formula & symmetry & system & functional & remark & result & experiment \\
\hline
orthorhombic Co$_{2}$Ni$_{5}$ & Immm, orthorhombic & +1% uniaxial strain parallel to [100] & PBEsol & - & density of states within about 0.2 eV of the Fermi level 1.288 states/eV per atom; spin polarisation near the Fermi level -74.93 %; largest spin moment on one atom 1.647 μB; energy relative to the unstrained cell 0.941 meV/atom; uniaxial stress, positive in tension 2.882 GPa & - \\
wurtzite indium nitride & - & - & PBE+D3(BJ) & - & shear modulus (Hill average) 51.66 GPa; Young's modulus (Hill average) 136.5 GPa; elastic constant C11 202.7 GPa; elastic constant C12 99.50 GPa; elastic constant C13 81.90 GPa; elastic constant C33 211.7 GPa & C12 104 GPa (298 K); InN (P63mc): C11 225 GPa (film, grazing-incidence inelastic x-ray scattering), C13 108 GPa (film, grazing-incidence inelastic x-ray scattering), C33 265 GPa (film, grazing-incidence inelastic x-ray scattering) \\
monoclinic PbSi$_{2}$N$_{4}$ & Pm, monoclinic & at 10 GPa & GLLB-SC & - & mean electron effective mass 0.40 electron masses & - \\
tetragonal cesium tetrachloropalladate(II) & P4/mmm, tetragonal & in the unit cell of Tl$_{2}$PdCl$_{4}$ & MACE-MPA-0 (machine-learned potential) & without LO-TO splitting & highest zone-center phonon frequency 312 cm⁻¹ & - \\
NbSe2 & - & sheet & rSCAN & - & theoretical band gap 0.00 eV & - \\
monoclinic PdNiSi$_{2}$ & P2$_{1}$/m, monoclinic & in the unit cell of PdNiGe$_{2}$ & PBE & - & mean distance to the nearest neighbour 2.414 Å; mean distance from the Si site to its first shell of neighbours 2.555 Å & - \\
zinc-blende ZnS & - & - & LDA & doubtful: it includes the strain energy of another functional's geometry & energy relative to the P63mc structure -0.52 meV/atom & - \\
beta-Ca$_{3}$Al$_{2}$N$_{4}$ & - & +1% uniaxial strain parallel to [001] & HSE06@PBE & - & theoretical band gap 4.04 eV & - \\
orthorhombic AgLiTe & Pnma, orthorhombic & - & LDA & - & mean electron effective mass 0.30 electron masses & - \\
PdZnAl4 & I422 & -1.2% biaxial strain in the (100) plane & LDA & - & density of states within about 0.2 eV of the Fermi level 0.357 states/eV per atom & - \\
monoclinic WMoSi$_{4}$ & P2, monoclinic & - & PET-OMat-S+D3(BJ) (machine-learned potential) & - & volume 13.1 Å³ per atom & - \\
hcp zinc & P6$_{3}$/mmc, hexagonal & (11$\bar{2}$0) in-plane biaxial strain of +2.25% & r2SCAN & doubtful & energy relative to the unstrained cell 7.260 meV/atom & - \\